Computed values

crystal; symmetry; system; theory; remark; result; observed
L12 CrPt3; Pm-3m; -; r2SCANh; in its own antiferromagnetic order; net magnetic moment 0.00 μB/atom; saturation moment per atom 0.545 μB (Cu3Au type, 0 K, ordered state)
monoclinic MnPS3 (manganese phosphorus trisulfide); C2/m, no. 12; -; optB88-vdW; -; spin moment of Mn 4.16 μB; ordered moment 4.43 μB (monoclinic layered, antiferromagnetic, for Mn, neutron powder diffraction)
cubic Tl3TaS4; I-43m, no. 217; -; rVV10; -; formation energy -0.73 eV/atom; -
orthorhombic TbScO3 (terbium scandate); Pnma, no. 62; on the r2SCAN structure; HISS; 4f levels left out; calculated least direct gap 7.28 eV; TbScO3 (Pnma): band gap 5.61 eV (film, ellipsometry)
delafossite copper indium oxide; -; -; BEEF-vdW; -; "lattice constant a 3.371 Å; lattice constant c 17.608 Å"; a = 3.292, c = 17.388 Å (diffraction)
rhombohedral antimony triiodide; R-3, no. 148; on the r2SCAN+rVV10 structure; G0W0 from PBE; -; calculated least direct gap 2.87 eV; band gap 2.2 eV
CrVO4-type indium vanadate; -; -; r2SCAN+D4; -; "isotropic shear modulus 45.5 GPa; isotropic Young's modulus 116 GPa; isotropic Poisson's ratio 0.280; elastic constant C11 219 GPa; elastic constant C12 69.6 GPa; elastic constant C13 79.1 GPa"; -
cubic TmZn; Pm-3m, no. 221; -; HSE06+D3; -; "isotropic shear modulus 46.6 GPa; isotropic Young's modulus 116 GPa; isotropic Poisson's ratio 0.243; elastic constant C11 112 GPa; elastic constant C12 56.9 GPa; elastic constant C13 56.9 GPa"; shear modulus 38.1 GPa (single crystal, 300 K, Hill average of measured single-crystal elastic constants), Young's modulus 97 GPa (single crystal, 300 K, Hill average of measured single-crystal elastic constants), Poisson's ratio 0.27 (single crystal, 300 K, Hill average of measured single-crystal elastic constants), C11 103 GPa (300 K), C12 55.2 GPa (at 300 K)
BeSO4; I-4; -; PBE0; -; "lattice constant a 4.567 Å; lattice constant c 6.914 Å"; a = 4.493, c = 6.894 Å (tetragonal)
chalcopyrite AgInS2; I-42d; -; vdW-DF2; -; formation energy -0.51 eV/atom; -
niobium iron antimonide half-Heusler; -; -; r2SCAN, at 300 K with vibrations; -; volume 17.5 Å³/atom; -
cubic silicon hexaboride; -; -; r2SCAN0; -; lattice constant a 4.112 Å; a = 4.13 Å (diffraction)
Na3Sn2ClF6; R-3c; -; r2SCAN+rVV10; -; volume 16.4 Å³/atom; -
Fe2Ge3; P-4c2; -; rev-vdW-DF2; -; calculated least direct gap 0.13 eV; -
half-Heusler TiPtSn; F-43m, no. 216; -; r2SCAN; -; volume 19.8 Å³/atom; volume 19.48 Å³/atom (diffraction)
double perovskite Ca2AlNbO6; -; -; revPBE+D3; -; static dielectric constant 24.0; static permittivity 27 (ceramic, at 7.02 GHz)